Simulation summary

MgPt7 (Fm-3m)
functional: r2SCAN
volume: 15.2 Å³/atom

hexagonal RuSrGe3 (P6_3/mmc, no. 194)
functional: r2SCAN
volume: 19.4 Å³/atom

monoclinic TaScS4 (P2/m, no. 10)
functional: r²SCAN+rVV10
volume: 21.2 Å³/atom

tetragonal CuAgAsS4 (I-4, no. 82)
functional: r2SCAN
volume: 22.6 Å³/atom

CrB-type CoY
functional: r2SCAN
volume: 20.9 Å³/atom

tetragonal NpOS (P4/nmm, no. 129)
functional: r2SCAN
volume: 16.4 Å³/atom
measured: volume = 16.23 Å³/atom (diffraction)

HfTi3N2 (C2/m)
functional: r2SCAN
volume: 13.2 Å³/atom

orthorhombic ZrPr2S5 (Pnma, no. 62)
functional: r2SCAN
volume: 21.9 Å³/atom